Simulation summary

When SrCaFe2O6 in Pmn21 is calculated with DFT (r2SCAN), the net spin moment is 0.00 μB/atom.

We ran vdW-DF-cx on Sb$_{2}$OSe$_{2}$ in C2/m and found that its net spin moment is 0.00 μB/atom.

When Na$_{3}$BiMg$_{2}$O$_{6}$ in C2/m is calculated with DFT (r2SCAN), the net spin moment is 0.00 μB/atom.

When BeGaAlTe$_{4}$ in I$\bar{4}$ is calculated with r²SCAN+rVV10, the net spin moment is 0.00 μB/atom.

When NaCrPO$_{4}$ in P$\bar{1}$ is calculated with r²SCAN+U+rVV10, the net spin moment is 0.00 μB/atom.

When Sr$_{8}$Rh$_{5}$ in Pm$\bar{3}$m is calculated with DFT (r2SCAN), the net spin moment is 0.00 μB/atom.

We ran hybrid DFT (HSE06) on K2AgLuCl6 in Fm-3m and found that its net spin moment is 0.00 μB/atom.

We ran r²SCAN+rVV10 on NaMnCrTe2 in I-4m2 and found that its net spin moment is 0.00 μB/atom.

When Zr$_{6}$Co$_{2}$Cu in I4/mcm is calculated with DFT-PBE, the net spin moment is 0.00 μB/atom.

We ran DFT-PBE on BaLu2NiO5 in Immm and found that its net spin moment is 0.00 μB/atom.

We ran DFT-PBE on ReCoBe$_{4}$ in F$\bar{4}$3m and found that its net spin moment is 0.19 μB/atom.

When GdRu$_{2}$Ge$_{2}$ in I4/mmm is calculated with DFT (r2SCAN), the net spin moment is 1.44 μB/atom. In experiments on it, the saturation moment per atom is 1.4 μB (in a saturating field, 2 K, vibrating-sample magnetometry).

We ran DFT (r2SCAN) on Ca$_{2}$Ni$_{3}$Zn$_{14}$ in R$\bar{3}$m and found that its net spin moment is 0.00 μB/atom.

When Pb$_{2}$MgF$_{6}$ in P2$_{1}$/c is calculated with hybrid DFT (HSE06), the net spin moment is 0.00 μB/atom.

We ran DFT (r2SCAN) on SrTa$_{4}$O$_{11}$ in Cmmm and found that its net spin moment is 0.00 μB/atom.

When CaScO$_{3}$ in Pnma is calculated with DFT (r2SCAN), the net spin moment is 0.00 μB/atom.